First-principles data

1. WCo$_{3}$ intermetallic [R-3m]: SevenNet-l3i5 (machine-learned potential) atomic volume 11.6 Å³/atom; vs observed: WCo3 (P63/mmc): volume = 11.69 Å³/atom (diffraction)